Calculated properties

At the SCAN level, a Cl-for-S substitution in 1T-hafnium disulphide (space group P-3m1, #164) (1 in 18) shows a computed widest DOS gap near the Fermi level EF of 1.437 eV and a computed energy gap between occupied and unoccupied states of 0.000 eV. In experiments on undoped HfS2 (1T octahedral layered, P-3m1), the band gap is 1.96 eV.